{"compound": "Cr2B3", "space_group": "Cmcm", "method": "r2SCAN+rVV10", "volume [Å³/atom]": 8, "observed": "volume 8.10 Å³/atom (diffraction)"}
{"compound": "LaRuPbSi", "space_group": "P2_1/m", "system": "-1% uniaxial strain along [010]", "method": "PBEsol+DMFT", "max. long-lived d moment (PM state) [Bohr magnetons]": 0.056, "max. d-shell μ_inst [Bohr magnetons]": 1.450, "m*/m_band": 1.056}
{"compound": "SrCa2Cr3Ni3P6", "space_group": "F222", "method": "LDA", "calculated VBM–CBM gap [eV]": 0.0}
{"compound": "C4H6P10", "space_group": "P2_1/c", "method": "HISS", "calculated VBM–CBM gap [eV]": 0.6}
{"compound": "H3CdSCl3", "space_group": "Pm", "method": "rev-vdW-DF2", "volume [Å³/atom]": 18}
{"compound": "Ga3AlPSb3", "space_group": "R3m", "system": "+0.5% biaxial strain in the (0001) plane", "method": "PET-OMAD-S (machine-learned potential)", "strain energy per atom [meV atom⁻¹]": 0.485, "mean in-plane stress (negative in compression) [GPa]": 0.568}
{"compound": "In4HgS3", "space_group": "P2/c", "method": "PET-MAD-S 1.6 (machine-learned potential)", "B0 [GPa]": 43}
{"compound": "InGaAl4Se6", "space_group": "Cm", "method": "r2SCAN+D3(BJ)", "volume [Å³/atom]": 26}
{"compound": "NbCo6Ni5", "space_group": "Cmmm", "method": "r²SCAN", "net magnetization [Bohr magnetons per atom]": 1.1}
{"compound": "Y2CuO4", "space_group": "I4/mmm", "system": "on the lattice of Ce2CuO4", "method": "MACE-MPA-0 (machine-learned potential)", "elastic stiffness coefficient c44 [GPa]": 18.60, "Poisson's ratio (Voigt–Reuss–Hill average)": 0.325}
{"compound": "Sc2FeSn4Ge2", "space_group": "I4/mmm", "method": "r²SCAN", "elastic stiffness coefficient c44 [GPa]": 26.54, "Poisson's ratio (Voigt–Reuss–Hill average)": 0.332, "longitudinal acoustic velocity (polycrystalline average) [km/s]": 4.280, "transverse acoustic velocity vT in polycrystalline form [km/s]": 2.148, "elastic-constant Debye temperature TD [K]": 259.1}
{"compound": "VMo3B4", "space_group": "P-1", "method": "optB88-vdW", "calculated VBM–CBM gap [eV]": 0.0}